We ran DFT-r2SCAN on the (111) cubic PbPd2Sm surface [Fm-3m, no. 225] and found that its surface energy γ is 1.07 J/m^2.
When a neutral N vacancy defect in rhombohedral MoNdN3 [R3c, no. 161] is calculated with DFT-r2SCAN (remark: 4f moments left out), the change in total cell magnetization due to one vacancy is 0.97 μB.
We ran DFT-r2SCAN on the (310) monoclinic CrLa2O6 surface [C2/c, no. 15] (on: anion) and found that its energy of adsorption E_ad of H bound to an anion is -1.15 eV.
When orthorhombic MgSmSi [Pnma, no. 62] is calculated with DFT-r2SCAN, the energy cost of the most favourable interchange of two atoms of different species is 1.68 eV.
We ran DFT-r2SCAN on orthorhombic Pd2SbAs2P [Pca21, no. 29] and found that its calculated E_g is 0.00 eV.
When hexagonal Mn6Sr5KO18 [P63/mcm, no. 193] is calculated with r2SCAN, harmonic, the r2SCAN frequency of the lowest optical mode at Γ (negative values denote imaginary frequencies) is 27 cm^-1, the largest vibrational wavenumber at the Brillouin-zone centre (r2SCAN, LO shift omitted) is 715 cm^-1, the min. cell-doubling phonon freq. (r2SCAN, imaginary as negative) is 43 cm^-1, the largest-magnitude imaginary frequency in the r2SCAN phonon spectrum (shown as negative, 0 if none) is 0 cm^-1, the maximum phonon frequency (r2SCAN) is 715 cm^-1 and the ⟨ω_ph⟩ (r2SCAN) is 340 cm^-1.
We ran DFT-r2SCAN on hexagonal Pd2Fe [P63/mmc, no. 194] and found that its Wulff-averaged surface energy is 1.50 J/m^2, its dominant facet family's share of the equilibrium crystal shape (ECS) area is 32 %, its equilibrium crystal shape (ECS) flatness is 1.31, its elongation of the Wulff shape is 1, its sphericity (Wulff construction) is 0.91 and its E_f of a 5 nm nanoparticle is 0.060 eV atom⁻¹.
We ran DFT-r2SCAN on trigonal Nb8Na5O16 [P-3m1, no. 164] and found that its shear modulus is 55 GPa and its E is 137 GPa.
When monoclinic MoW7Ca7RaO32 [C2, no. 5] is calculated with r2SCANh, the calculated E_g is 5.17 eV.
We ran r2SCAN+rVV10 on MgTaNb2 [P4/nmm] and found that its volume is 18.8 Å³/atom.
We ran DFT-HSE06 on Ag2Hg4Ni3F30 [P-3] and found that its calculated E_g is 3.08 eV.
We ran DFT-r2SCAN on trigonal Sc5Zr11HgB30Bi [P3m1, no. 156] and found that its density ρ is 6.13 g/cm^3, its signed distance to the hull of all other phases (positive above) is 30 meV atom⁻¹, its cohesive energy is 6.62 eV atom⁻¹ and its density of states at the Fermi level is 0.19 per eV per atom.
We ran an optimally tuned hybrid with spin-orbit coupling on tetragonal Al9InMg5Te20 [I-4, no. 82] and found that its calculated E_g is 2.99 eV.
We ran r2SCAN+rVV10 on monoclinic Ga3SbCl6 [P21, no. 4] and found that its shear modulus is 6 GPa and its E is 14 GPa.
When the (001) tetragonal TlPt4Pd2Mg5 surface [P4/mmm, no. 123] is calculated with RPBE, the DFT-RPBE adsorption energy E_ads of H is 0.03 eV.
When Pb2MnO4 [P42/mbc] (compare: mixture) is calculated with DFT-PBEsol, the V_0 (PBEsol) is 15.13 Å³/atom, the PBEsol formation enthalpy ΔH_f at 0 K is -1.377 eV atom⁻¹ and the largest magnetic moment on any atom in GGA-PBEsol is 2.36 μB. Experimentally, Pb2MnO4 (P-421c) has a volume of 14.98 Å³/atom (diffraction).
We ran DFT-r2SCAN on orthorhombic GaNiCo3Fe2Si [Pmn21, no. 31] and found that its bulk elastic modulus is 198 GPa.
When GdSb8(BF3)2(BF4)5F38 [Cm] is calculated with r2SCAN+rVV10, the volume is 13.6 Å³/atom.
We ran r2SCAN+rVV10 on hexagonal Pd6Ge2Te [P-62c, no. 190] and found that its volume is 15.9 Å³/atom.
We ran DFT-r2SCAN on rhombohedral Sn2Hf6ScN6 [R-3m, no. 166] and found that its calculated E_g is 0.00 eV.
When tetragonal Ir2FeMg [P4/mmm, no. 123] is calculated with DFT-r2SCAN, the magnetic moment per atom is 0.00 μB/atom.
We ran DFT-r2SCAN on NaCoNiAl3Si [P4/nmm] and found that its volume is 15.4 Å³/atom.
We ran DFT-r2SCAN on the (10-13) hexagonal WSi2P2 surface [P63/mmc, no. 194] and found that its surface energy γ is 1.22 J/m^2.
We ran DFT-r2SCAN on rhombohedral TaInMg2O6 [R3, no. 146] and found that its magnetic moment per atom is 0.00 μB/atom.
We ran r2SCAN+D4 on monoclinic AgC4N3 (silver tricyanomethanide) [Pc, no. 7] (NSP calculation) and found that its calculated E_g is 3.45 eV.
When the (100) monoclinic AlAcN2 surface [P21/c, no. 14] is calculated with DFT-r2SCAN, the surface energy γ is 0.74 J/m^2.
When orthorhombic Cs2Ga2O7B2 [C2221, no. 20] is calculated with DFT-r2SCAN, the shear modulus is 11 GPa and the E is 31 GPa.
When the (10-1) monoclinic ScBiNa2Te4 surface [P2/m, no. 10] is calculated with r2SCAN+rVV10, the surface energy γ is 0.38 J/m^2.
We ran DFT-r2SCAN on the (001) tetragonal In2CuPt2Zr3Sb surface [I-4m2, no. 119] and found that its surface energy γ is 1.87 J/m^2.
When tetragonal Bi3Pd [I4/mmm, no. 139] is calculated with DFT (LDA), the formation energy is -0.15 eV atom⁻¹.
When orthorhombic NbCu7LaBa16Te7O48 [Cmmm, no. 65] is calculated with r2SCAN+U (remark: the magnetic order is undecided), the maximum magnetic moment on an individual atom is 0.73 μB, the volume magnetization μ_0M is 0.01 T and the energy change from FM to the most stable non-FM ordering is -13 meV per magnetic atom.
When orthorhombic NiAc4BaS4 [Pmmn, no. 59] is calculated with DFT-r2SCAN, the formation energy is -1.88 eV atom⁻¹.